DFT results

We ran revPBE on ordered GaP₀.₅As₀.₅ [Pm] (remark: doubtful: it includes the strain energy of another functional's geometry) and found that its ΔH_f is -0.36 eV atom⁻¹.
We ran r2SCAN meta-GGA on silver aluminum selenide (AgAlSe₂) [Pm] (remark: doubtful: it includes the strain energy of another functional's geometry) and found that its ΔH_f is -0.27 eV atom⁻¹.
We ran SevenNet-0+D3(BJ) (machine-learned potential) on Mg2SiO4 [Fd-3m] and found that its ΔH_f is -2.90 eV atom⁻¹. Experimentally, it has a formation enthalpy of -2127 kJ/mol (ringwoodite, 298 K).
We ran AM05 on KSnAs [P63mc] and found that its ΔH_f is -0.43 eV atom⁻¹.
We ran DFT (PBE) on SrCdRuO4 [I4mm] (remark: doubtful: it includes the strain energy of another functional's geometry) and found that its ΔH_f is -1.43 eV atom⁻¹.
When gold indium tin antimonide (Au₃In₅Sn₃Sb) [Amm2] is calculated with DFT (PBEsol), the ΔH_f is -0.12 eV atom⁻¹.
When CdHgBr4 [P-4m2] is calculated with r²SCAN+rVV10, the ΔH_f is -0.92 eV atom⁻¹.
We ran PBE+D3(BJ) on ReSSe [P-6m2] and found that its ΔH_f is -0.25 eV atom⁻¹.
We ran r²SCAN+rVV10 on S₂Se₄Sn₃ [C2/m] (C2/m ordered phase, 56% dissimilar pairs) (remark: doubtful: it includes the strain energy of another functional's geometry) and found that its ΔH_f is -0.47 eV atom⁻¹.
When cobalt germanide (CoGe) [P6₃/mmc] is calculated with r2SCAN meta-GGA (remark: doubtful: it includes the strain energy of another functional's geometry), the ΔH_f is 0.00 eV atom⁻¹.
When thorium cobalt hydride (ThCo₂H₂) [P6/mmm] is calculated with SevenNet-0 (machine-learned potential), the ΔH_f is -0.24 eV atom⁻¹.
When HfO₄Si [Fmmm] is calculated with DFT (PBEsol), the ΔH_f is -2.92 eV atom⁻¹. In the lab, HfO4Si (I41/amd) shows a formation enthalpy of -2050 kJ/mol (powder, 298 K, drop solution calorimetry).
When elpasolite Cl₆Cs₂LaLi is calculated with r2SCAN meta-GGA, the ΔH_f is -2.47 eV atom⁻¹.
When lithium carbide (LiC) [P-6m2] is calculated with WC (remark: doubtful: it includes the strain energy of another functional's geometry), the ΔH_f is 1.55 eV atom⁻¹. As measured, Li2C2 (Immm) has a formation enthalpy of -59.4 kJ/mol (give or take 0.022, at 298 K, from the heat of hydrolysis).
We ran BLYP on ZrTaF6 [I4/mmm] (remark: doubtful: it includes the strain energy of another functional's geometry) and found that its ΔH_f is -3.06 eV atom⁻¹.
When yttrium indium nitride (Y₂InN₃) [P-3m1] is calculated with PET-OMat-S+D3(BJ) (machine-learned potential), the ΔH_f is -1.27 eV atom⁻¹.
When Mg2SnPCl3 [P4/mmm] is calculated with DFT-LDA, the ΔH_f is -1.17 eV atom⁻¹.
When PtSeTe [P3m1] is calculated with optB88-vdW, the ΔH_f is -0.33 eV atom⁻¹.
We ran r2SCAN meta-GGA on AuSn₂Bi₂ intermetallic [C222] and found that its ΔH_f is 0.10 eV atom⁻¹.
When ordered Mg₀.₂₅Cd₀.₅Zn₀.₂₅O [R3m] is calculated with LAK (remark: doubtful: it includes the strain energy of another functional's geometry), the ΔH_f is -1.79 eV atom⁻¹.
We ran DFT (PBEsol) on CrFePtNi intermetallic [P4mm] (remark: doubtful: it includes the strain energy of another functional's geometry) and found that its ΔH_f is -0.03 eV atom⁻¹.
We ran AM05 on orthorhombic ZnGeN2 [Pna21] and found that its ΔH_f is -0.35 eV atom⁻¹.
We ran r2SCAN meta-GGA on Fe4Co [R-3m] (remark: doubtful: it includes the strain energy of another functional's geometry) and found that its ΔH_f is -0.10 eV atom⁻¹.
When B₅N₂P₃ [Imm2] is calculated with DFT (PBE), the ΔH_f is -0.34 eV atom⁻¹.